Computed values

* ordered Sn0.125Ge0.125Si0.75 (P-42m), biaxial ε_∥ = -1.2%, (001) plane: GGA-PBEsol theoretical band gap 0.00 eV
* CaMgAu2Ga (I-4m2): GGA-PBEsol theoretical band gap 0.00 eV
* Mn2InGe (I4mm): r²SCAN theoretical band gap 0.00 eV
* ordered Zn0.75Cd0.25Se (P-43m): DFT-LDA theoretical band gap 0.78 eV [measured: Zn0.75Cd0.25Se (alloy, F-43m): band gap = 2.46 eV (film, 15 K, photoluminescence)]